Simulation summary

Formula	Symmetry	Case	Method	Remark	Result	observed
Cd30SnSe16S16	Cm	-	r2SCAN+rVV10	-	bulk modulus 52 GPa	-
ScCo$_{3}$B$_{2}$	P6/mmm	spin polarization neglected	DFT-r2SCAN	-	bulk modulus 239 GPa	-
CuHgBeAlTe$_{4}$	I$\bar{4}$	hydrogen at an interstitial site (H$_{\mathrm{i}}$)	the study of a defect (r2SCAN, against HSE06's band edges)	-	defect's formation energy in mid-gap, under the growth that favours it 1.31 eV	-
Nb$_{3}$Sn	P4/mmm	-	DFT-r2SCAN	-	density 8.78 g/cm³; energy above competing phases 150 meV/atom; cohesive energy 5.72 eV/atom; states at Fermi level 0.81 per eV per atom	Nb3Sn (Pm-3n): density 8.92 g/cm³
LiMgCdGaO$_{4}$	Pc	-	G0W0 from r2SCAN	-	calculated excess of the least direct gap over the band gap by G0W0, before the exciton 0.02 eV	-
ThSiSe	P4/nmm	-	DFT-r2SCAN	-	formation energy -1.33 eV/atom	-
LuPtAs	P-6m2	-	DFT-r2SCAN	-	magnetic moment 0.00 μB/atom	-
BeGa$_{2}$GeN$_{4}$	Pmn2$_{1}$	-	DFT-r2SCAN	-	magnetic moment 0.00 μB/atom	-
CdZn3Ga4Sb4Te4	Cm	(100) surface	r2SCAN+rVV10	-	surface energy 0.41 J/m2	-
Cs2Au2SnS4	Fddd	-	DFT-HSE06	-	calculated band gap 3.00 eV	-
YThBe$_{2}$Si$_{2}$	P$\bar{3}$m1	-	DFT-r2SCAN	-	density 5.97 g/cm³; energy above competing phases 5 meV/atom; cohesive energy 5.19 eV/atom; states at Fermi level 0.42 per eV per atom	-
ordered Ta$_{0.5}$Nb$_{0.5}$Re(111) surface	Fm$\bar{3}$m	-	DFT-r2SCAN	-	surface energy 3.61 J/m2	-
Mn3GaC	Pm-3m	-	DFT-r2SCAN	-	volume 12.6 Å³/atom	volume 11.83 Å³/atom (diffraction)
Ti6NiCd2	I4/mmm	-	DFT-r2SCAN	the magnetic order is undecided	largest atomic moment 0.22 μB; magnetisation 0.00 T; size of the spin polarisation at Fermi level 0.00 %; lead of parallel spins over the best other order -1.6 meV per magnetic atom	-
K$_{2}$AgNbS$_{4}$(001) surface	Fddd	against: InP	band alignment (HSE06, as a correction to r2SCAN+rVV10)	about 0.7 eV less on a face of like energy	barrier for holes from InP by HSE06 at the most stable face -0.08 eV; limiting barrier from InP by HSE06 -0.08 eV	-
hexagonal Y$_{2}$O$_{2}$S	P$\bar{3}$m1	-	DFT-r2SCAN	-	shear modulus 71 GPa; Young's modulus 179 GPa	-